First-principles data

matlockite (PbFCl) in P4/nmm by HSE06@PBE → theoretical E_gap 4.48 eV [experiment: band gap 5.2 eV (single crystal, reflection spectroscopy)]
AgCrS2 (silver chromium disulfide) in R3m, No. 160 by LDA (VWN) → theoretical E_gap 0.28 eV
Cd5ZnS6 (cadmium zinc sulfide) in P3m1, No. 156 by GGA-PBEsol → theoretical E_gap 1.13 eV
calcium carbide-I by HSE06@PBE → theoretical E_gap 2.67 eV
anatase-type zirconia in I4_1/amd, No. 141 by GW (G₀W₀@PBE) → theoretical E_gap 5.65 eV [experiment: ZrO2 (phase not stated): band gap 5.8 eV (indirect)]
ordered W0.5Mo0.5 in Cmmm, No. 65, (010)-plane biaxial strain: +2% by PW91 → theoretical E_gap 0.00 eV
D023 hafnium trialuminide in I4/mmm, No. 139, external pressure of 5 GPa by LAK → theoretical E_gap 0.00 eV [experiment: HfAl3 (I4/mmm) at ambient pressure: band gap 0 eV (metallic, no gap)]
Sn2LaTaO6 in C2/m by HSE → theoretical E_gap 2.51 eV
MgZnSe2 in P-4m2 by HSE06@PBE → theoretical E_gap 2.65 eV
Ca-Mg-Bi compound CaMg2Bi2 in P-3m1, No. 164, [0001] axis strained by +3%, remaining dimensions unchanged by HSE06@PBE → theoretical E_gap 1.07 eV
ordered YSc0.5In0.5N2 in Pmmm, No. 47, +2.25% shear, axes [100] and [010] by r²SCANh → theoretical E_gap 1.66 eV
Sr2TiSnO6 (strontium titanium tin oxide) in I4/m, No. 87, under uniaxial strain of +2% in the [001] direction by GGA-PBE → theoretical E_gap 2.75 eV
InAlO3 (indium aluminum oxide) in R3c, No. 161, cell parameters taken from ScAlO3 by GGA-PBEsol → theoretical E_gap 2.44 eV
ordered Ge0.75Si0.25 in P-4m2, No. 115, under uniaxial strain of +1% in the [001] direction by HSE06@PBE → theoretical E_gap 0.66 eV
NaBiSe2 (sodium bismuth selenide) in R-3m, No. 166 by r²SCAN → theoretical E_gap 1.45 eV
PtNiSi (platinum nickel silicide) in P6_3/mmc, No. 194 by LDA → theoretical E_gap 0.00 eV [experiment: PtNiSi (P-62m): band gap 0 eV (metallic, no gap)]
Sr2ZnWO6 in P21/c, +0.75% uniaxial strain along [010] by HSE06@PBE → theoretical E_gap 4.98 eV
TaCrN2 (tantalum chromium nitride) in P4/mmm, No. 123 by HSE → theoretical E_gap 0.00 eV
BiAlO3 (bismuth aluminum oxide) in R3c, No. 161, external pressure of 5 GPa by HSE03 → theoretical E_gap 3.74 eV
Nb-W compound NbW6 in C2/m, No. 12 by GGA-PBE → theoretical E_gap 0.00 eV
Cd2HgS3 (cadmium mercury sulfide) in I-4m2, No. 119 by GGA-PBEsol → theoretical E_gap 0.46 eV
SrCr2As2 (strontium chromium arsenide) in I4/mmm, No. 139, under uniaxial strain of +1.2% in the [001] direction by GGA-PBE → theoretical E_gap 0.00 eV [experiment: unstrained SrCr2As2 (I4/mmm): band gap 0 eV (metallic, no gap)]
hexagonal-diamond Ge in P63/mmc, -3% biaxial strain in the (0001) plane by GGA-PBE → theoretical E_gap 0.00 eV
TiSi3O8 in P3 by HSE → theoretical E_gap 6.06 eV
HfSc3N4 (hafnium scandium nitride) in Pm-3m, No. 221, under uniaxial strain of +3% in the [001] direction by revPBE → theoretical E_gap 0.00 eV
IrCoSi4 (iridium cobalt silicide) in R-3m, No. 166, external pressure of 1.5 GPa by WC → theoretical E_gap 0.00 eV
ZrWO5 in I4mm by HSE06@PBE → theoretical E_gap 3.20 eV
NiWO4 (nickel tungstate) in Cmmm, No. 65, magnetic moments reversed on every other (110) plane by LDA → theoretical E_gap 0.00 eV [experiment: NiWO4 (wolframite, P2/c): band gap 2.97 eV]
SnS2 (tin disulfide) in Fd-3m, No. 227 by HSE06@PBE → theoretical E_gap 2.02 eV [experiment: SnS2 (P-3m1): band gap 2.28 eV (single crystal, 300 K, indirect, XPS and IPES)]
ordered Cd0.5Zn0.5Te in P3m1, No. 156, (0001)-plane biaxial strain: -1% by HSE06@PBE → theoretical E_gap 1.46 eV
cubic perovskite lead metastannate by GW (G₀W₀@PBE) → theoretical E_gap 2.08 eV [experiment: PbSnO3 (Fd-3m): band gap 2.8 eV (powder, UV-vis diffuse reflectance)]
MgGeN2 (magnesium germanium nitride) in R-3m, No. 166, under uniaxial strain of +1.6% in the [0001] direction by HSEsol → theoretical E_gap 3.27 eV [experiment: MgGeN2 (Pna21): band gap 4.28 eV (film, optical transmittance)]